Computed values

With BEEF-vdW, we obtain for monoclinic KYbW2O8 a spin magnetic moment of Yb of 0.78 Bohr magnetons.
Calculations on NaYbS2 (space group R-3m, No. 166) with BEEF-vdW yield a spin magnetic moment of Yb of 0.48 Bohr magnetons.
With revPBE, we obtain for orthoferrite YbFeO3 (space group Pnma) a spin magnetic moment of Yb of 0.53 Bohr magnetons and a spin magnetic moment of Fe of 2.79 Bohr magnetons.
With r²SCAN0, we obtain for NaCl-type YbAs a spin magnetic moment of Yb of 0.45 Bohr magnetons. Experiment gives it an ordered moment of 0.85 μB (rock salt, for Yb, earlier experiment).